Simulation summary

Formula & Symmetry & Case & Functional & Computed energy band gap [eV] & expt. \\
\hline
TiRuNiAl & F-43m & on the lattice of TiRuRhAl & HSE06 & 0.00 & - \\
Al3N2P & Imm2 & -0.8% biaxial strain in the (001) plane & HSE06 & 0.38 & - \\
aluminum monoselenide (AlSe) & P6$_{3}$/mmc, no. 194 & - & mTASK & 0.00 & - \\
Hf3VC4 & Pm-3m & - & WC & 0.00 & - \\
oxalic acid (C$_{2}$H$_{2}$O$_{4}$) & P2$_{1}$/c, no. 14 & at 4 GPa & GW (G0W0 from HSE06) & 6.98 & - \\
AlInN$_{4}$Sc$_{2}$ & Pm, no. 6 & +1.5% biaxial strain in the (010) plane, other dimensions held & GW (G0W0 from HSE06) & 2.97 & - \\
AGSe (AgGaSe$_{2}$) & R$\bar{3}$m, no. 166 & on the lattice of AgAlSe2 & HSE06 & 0.87 & unstrained AgGaSe2 (I-42d): band gap 1.8 eV (powder, optical band gap) \\
CdI2-type silicon disulfide & P$\bar{3}$m1, no. 164 & - & r2SCAN-L & 1.62 & - \\